Calculated properties

orthorhombic SrAg2GaGe (Imm2) by PET-OMat-S (machine-learned potential) => lowest optical phonon at the zone centre (negative if imaginary) 53.04 cm⁻¹
orthorhombic Eu2NiPdZn2Al4 (Amm2) by HSE06 => density of states within about 0.4 eV of the Fermi level 0.497 states/eV per atom, spin polarisation near the Fermi level 2.30 %, highest zone-centre vibration of the computed cell 311.7 cm⁻¹, largest spin moment on one atom 6.957 μB, energy of mixing from EuNiZnAl2 and EuPdZnAl2 in the I4mm structure -1.626 meV/atom
orthorhombic Zr2Zn3Si (Pmm2) by r²SCAN => lowest optical phonon at the zone centre (negative if imaginary) 92.78 cm⁻¹
AlPS3Se (P1), +1.6% biaxial strain in the (001) plane by MS-PBEl => calculated band gap 2.7 eV
HfNbZnC (P-3m1) by HISS => volume 15 Å³/atom
stannite-type Cu2ZnGeSe4 by PET-MAD-S 1.6 (machine-learned potential) (remark: without LO-TO splitting) => highest zone-center phonon frequency 248 cm-1
HgGaCl (P3m1) by r²SCAN+rVV10 => bulk modulus 22 GPa
ZnO (F-43m) by LDA (remark: without LO-TO splitting) => highest zone-center phonon frequency 408 cm-1; vs observed: ZnO (P63mc): highest zone-centre phonon 551.7 cm⁻¹ (single crystal, 10 K, inelastic neutron scattering)
Ti3CuN (P63/mmc), on the lattice of Ti3AuN by PBEsol (remark: doubtful) => resistivity from phonons at 300 K (in the basal plane) 115.2 μΩ cm, resistivity from phonons at 300 K (along c) 61.28 μΩ cm, electron-phonon coupling constant λ 0.447, electrons' mean free path at 300 K 2.469 nm
cubic Au6SnSb (Fm-3m) by r²SCAN => volume 19 Å³/atom
tetragonal Al2CS (I-42d) by PBEsol (remark: without LO-TO splitting) => highest zone-center phonon frequency 762 cm-1
monoclinic Lu6P3TeSe2 (C2/m) by HSE06 (remark: without LO-TO splitting) => highest zone-center phonon frequency 343 cm-1
orthorhombic Sr3SnSe4 (Cmmm) by PBEsol => volume 29 Å³/atom
hexagonal KAgTe (P-6m2) by r²SCAN => mean electron effective mass 0.10 m_e
tetragonal Cu3Al (I4/mmm) by HSE06 => formation energy -0.2 eV/atom; vs observed: Cu3Al (phase not stated): formation enthalpy -16.8 kcal/mol (298 K)
Ba2IrCu (R3m), +0.75% biaxial strain in the (0001) plane by r²SCAN => lattice constant a 4.422 Å, lattice constant c 25.38 Å, density 6.149 g/cm³, mean distance to the nearest neighbour 2.900 Å, shortest distance from Cu to its first shell of neighbours 2.553 Å, longest distance from Cu to its first shell of neighbours 2.553 Å